Computed values

## ZrZnGe2 [P4/nmm]
DFT (r2SCAN) results
remark: doubtful
electronic DOS in a window of about ±0.2 eV centered on the Fermi energy: 0.175 states/eV per atom

## TaNb3Se2 [P4mm]
HSE12s+SOC results
electronic DOS in a window of about ±0.2 eV centered on the Fermi energy: 0.535 states/eV per atom

## TaW2Ti [Imm2]
HSEsol results
calculated E_gap: 0.0 eV

## BeCd3Te3Se [R3m]
AM05 results
calculated E_gap: 1.0 eV

## YMnPb [P63/mmc], same cell size and shape as ScMnPb
vdW-DF results
electronic DOS in a window of about ±0.2 eV centered on the Fermi energy: 0.831 states/eV per atom
spin polarization P close to the Fermi level: -50.93 %
largest local spin magnetic moment μ_spin: 3.373 Bohr magnetons

## NaLiZnO2 [P3m1]
DSH results
calculated minimum vertical band gap: 4.895 eV

## La2Zr2O7 [C2/m]
r2SCAN+D3(BJ)-ATM results
formation energy from the elements: -3.7 eV atom⁻¹
measured: La2Zr2O7 (Fd-3m): formation enthalpy = -4102 kJ/mol, or -3.865 eV/atom (powder, 298 K, high-temperature oxide melt drop solution calorimetry)

## SrTe [P63/mmc]
evGW0@r2SCAN results
calculated minimum vertical band gap: 3.606 eV
measured: SrTe (Fm-3m): smallest direct gap = 3.6 eV (optical spectroscopy)

## Sr2TlInBr2Cl4 [P1]
GW (G0W0 from PBE) results
calculated E_gap: 5.4 eV

## In2AlNAs2 [P3m1]
DFT (LDA) results
remark: doubtful: it includes the strain energy of another functional's geometry
formation energy from the elements: -0.1 eV atom⁻¹

## Zr2CuSn [P4/mmm]
LAK results
V/N: 21 A^3/atom

## PbGe4SiN8 [R3m]
DFT-PBEsol results
remark: doubtful
static k value: 19

## HgPb2ICl3 [Cm]
HISS results
V/N: 40 A^3/atom

## LiCu3TiTe4 [P-43m], (111) plane strained biaxially by +3%
DFT-PBEsol results
lowest Γ-point phonon frequency excluding acoustic modes (imaginary reported as negative): 57.57 cm⁻¹
average high-frequency dielectric constant: 9.539
zero-frequency electronic refractive index (directional average): 3.089

## CsRbAuF6 [Cm]
DFT (r2SCAN) results
V/N: 18 A^3/atom

## AgCu8 [I4/mmm]
GFN1-xTB (tight binding) results
stiffness matrix element C44: 25.88 GPa
νH: 0.381
isotropic aggregate VP: 3.702 km/s
transverse sound velocity vt of the polycrystalline aggregate: 1.625 km/s
Debye temperature from elastic wave velocities: 224.1 K

## VWTaO6 [P42nm]
hybrid DFT (HSE06) results
remark: not the ground state; doubtful: it includes the strain energy of another functional's geometry
formation energy from the elements: -2.5 eV atom⁻¹

## Mo2SeTe3 [Pm], under uniaxial strain of +3% in the [100] direction, other dimensions fixed
r2SCAN+D3(BJ) results
remark: without LO-TO splitting
highest phonon wavenumber at q = 0 (without LO–TO splitting): 312 cm⁻¹

## Ta2CN [P-3m1]
HSEsol+SOC results
V/N: 11 A^3/atom

## LiYSSe [R3m]
hybrid DFT (HSE06) results
calculated E_gap: 2.7 eV

## Zr2AuAg [I4/mmm]
DFT-PBEsol results
stiffness matrix element C13: 121.0 GPa
stiffness matrix element C33: 197.3 GPa
stiffness matrix element C44: 77.10 GPa
c-axis Drude plasma frequency: 5.975 eV
ρλ along the c-axis: 8.648 10⁻¹⁶ Ω m²
νH: 0.363

## Cd4Se3Te [R3m]
BEEF-vdW results
V/N: 32 A^3/atom

## MgScIrPt [F-43m]
DFT-PBEsol results
intrinsic resistivity at 300 K: 7 uOhm cm

## BaAgI3 [C2/m]
DFT-PBEsol results
average high-frequency dielectric constant: 4.713
zero-frequency electronic refractive index (directional average): 2.171